Computed values

At the PBE level, CoCdIn4 (I4/mcm) shows an energy of formation of 0.07 eV per atom.
In the lab, SrO (Fm-3m) shows a band gap of 6.0 eV (NaCl type, approximate). At the PBE level, rock-salt SrO (Fm-3m) shows a calculated band gap of 3.30 eV.
In the lab, unstrained CaAgP (P-62m) shows a volume of 19.93 Å³/atom (diffraction). At the PET-OMat-S (machine-learned potential) level, hexagonal CaAgP (No. 189) (ε_[0001] = +1%, uniaxial) shows a volume of 20.3 Å³ per atom.
According to PBE, a 2D sheet of WTe2 (tungsten(IV) telluride) (uniaxial ε = +3% along the shortest lattice translation) has a mean electron mass of 0.29 electron masses.
According to HSE06, monoclinic TiSnS4 (No. 7) (ε_biax = +2.4% in the (001) plane, all other strains zero) (remark: doubtful: the k-points may have missed a band edge, or a crossing of bands) has a calculated band gap of 0.64 eV.
At the PBE level, orthorhombic Pb2HfTiO6 (No. 25) ((100)-plane biaxial strain: +2.4%) shows a longest distance from O to its first shell of neighbours of 2.156 Å.
According to SCAN, tetragonal Pt2NCl (No. 115) (remark: doubtful: it includes the strain energy of another functional's geometry) has an energy of formation of 0.26 eV per atom.
According to PBE+U, pre-perovskite lead(II) titanate (No. 87) ((001)-plane biaxial strain: +2.25%) has an energy relative to the unstrained cell of 3.231 meV/atom and a mean in-plane stress, positive in tension of 1.636 GPa.